First-principles data

HSE12s run on Hf₄Mo (I4/m, #87) finished: V/N = 21.4 Å3/atom
r²SCAN run on La₄N₂Se₃ (C2/c, #15) finished: V/N = 25.6 Å3/atom
AM05 run on Ag₃TaSe₄ (P-43m, #215) finished: V/N = 29.0 Å3/atom
DFT-LDA run on phi-AgIn₂ (I4/mcm, #140) finished: V/N = 21.0 Å3/atom [measured: volume 22.17 Å³/atom (diffraction)]
rVV10 run on C2INO (P-1) finished: V/N = 20.4 Å3/atom
GGA-PBEsol run on LuNbS₂O₂ (C2, #5) finished: V/N = 16.4 Å3/atom
WC run on Cs₂HgSe (Fm-3m, #225) finished: V/N = 37.7 Å3/atom
PET-OMat-S (machine-learned potential) run on Ge3SiO8 (R-3) finished: V/N = 8.6 Å3/atom
GGA-PBEsol run on LaCuC₂ (Amm2, #38) finished: V/N = 14.0 Å3/atom
GGA-PBEsol run on Cs₂BrClF₄ (P2/m, #10) finished: V/N = 26.8 Å3/atom
HSE run on Ti₂AuC MAX phase finished: V/N = 13.7 Å3/atom
GGA-PBEsol run on Cu2AgSn2 (P-3m1) finished: V/N = 18.4 Å3/atom
r²SCAN run on LuScCu₂O₂S₂ (P4mm, #99) finished: V/N = 14.1 Å3/atom
PET-OMat-S+D3(BJ) (machine-learned potential) run on 3R-WS₂, at 1 GPa finished: V/N = 17.3 Å3/atom [measured: WS2 (R3m) at ambient pressure: volume 17.74 Å³/atom (diffraction)]
r2SCAN+D3(BJ) run on InGaP₂ (Cmmm, #65), at 3 GPa finished: V/N = 23.0 Å3/atom
PET-MAD-S 1.6 (machine-learned potential) run on Pt₃PdSi₂ (C222, #21) (remark: doubtful) finished: V/N = 15.4 Å3/atom